r²SCAN predicts that CaB6 (Pm-3m) (on the lattice of BaB6) has an incompressibility of 109 GPa. As measured, unstrained CaB6 (Pm-3m) has a bulk modulus of 170 GPa (powder, synchrotron XRD in a diamond anvil cell at room temperature).

r²SCAN gives Mn4Co3Fe (P4/mmm) (remark: doubtful) an incompressibility of 163 GPa.

MACE-MPA-0+D3(BJ) (machine-learned potential) gives Y2S2Se (C2) an incompressibility of 45 GPa.

PET-OMat-S (machine-learned potential) predicts that ZrMo5 (Cmmm) has an incompressibility of 210 GPa.

r²SCAN gives NiAlSn (F-43m) an incompressibility of 118 GPa.

r²SCAN predicts that Hf3RhFe2Al3 (P-62m) has an incompressibility of 162 GPa.

rVV10 predicts that LuOI (P4/nmm) has an incompressibility of 41 GPa.

MACE-MPA-0+D3(BJ) (machine-learned potential) predicts that C4H20B4Cl2N2O6 (P-1) (external pressure of 3 GPa) has an incompressibility of 31 GPa.